compound & space group & case & method & remark & result & measured \\
\hline
rocksalt AgCl & #225 & - & r²SCAN & - & average volume per atom 21.3 Å3/atom & volume = 21.33 Å³/atom (diffraction) \\
ordered Sb$_2$S$_{0.5}$Se$_{0.5}$Te$_2$ & #6 & two-dimensional crystal, 2 layers thick & PBEsol+D3(BJ) & - & theoretical VBM–CBM gap 0.34 eV & - \\
AlIn$_2$P$_2$As & #8 & - & GGA-PBEsol & - & E$_{form}$ -0.30 eV per atom & - \\
SnBiSbTe4 & R3m & - & LDA & without LO-TO splitting & maximum zone-center phonon frequency (no LO-TO splitting) 160 cm-1 & - \\
Ag2CuSn & P21/m & (010) surface, 6.8 Å film & LDA & doubtful: it includes the strain energy of another functional's geometry & surface formation energy 1.00 J/m² & - \\
SnO & #31 & two-dimensional crystal, 3 layers thick & SCAN & - & hole effective mass m$_h$* harmonically averaged over directions 2.295 m_e & - \\
Zr$_2$HfN$_3$ & #59 & (010) slab, d$_{slab}$ = 4.6 Å & r²SCAN & doubtful & density of electronic states g(E) within roughly 0.2 eV on either side of the Fermi level 0.508 states/eV per atom & - \\
ordered GaSe$_{0.5}$S$_{0.5}$ & #156 & - & PBE+D3(BJ) & - & theoretical VBM–CBM gap 1.12 eV & - \\
Hf2S & P63/mmc & neutral O interstitial, 24-atom cell, Hf-rich & GGA-PBE & - & formation energy E$_f$ -4.87 eV & - \\
BiSbSe$_3$ & #62 & (100) slab, d$_{slab}$ = 17.4 Å & HSE06@PBE & - & IP 5.66 eV & - \\
InAs & P3m1 & neutral In vacancy, 36-atom cell & GGA-PBEsol & - & largest on-site spin moment 0.052 μB & - \\
BiIn$_2$Ag$_3$O$_6$ & #12 & - & PET-OMAD-S (machine-learned potential) & - & average volume per atom 15.7 Å3/atom & - \\
ZrSiC$_2$ & #156 & (11-20) slab, d$_{slab}$ = 6.6 Å & GGA-PBE & doubtful: the cells may differ in a second way, such as a distortion that only some of them made, so their differences needn't come from the stated change & EA 3.00 eV & - \\
BiVLiNaO$_6$ & #146 & - & PET-MAD-S 1.6 (machine-learned potential) & - & bulk modulus 53 GPa & - \\
SnS$_2$ & #122 & (110) slab, d$_{slab}$ = 11.7 Å & MS2 & doubtful: it includes the strain energy of another functional's geometry & surface formation energy 0.60 J/m² & - \\
CoMnGe$_2$ & #12 & - & MACE-MPA-0 (machine-learned potential) & - & G$_{VRH}$ 68.83 GPa; E$_{VRH}$ 165.9 GPa; Hill-averaged Poisson ratio 0.205; polycrystalline P-wave velocity 4.852 km s⁻¹; isotropic aggregate V$_S$ 2.954 km s⁻¹; Debye temperature from elastic wave velocities 406.6 K & - \\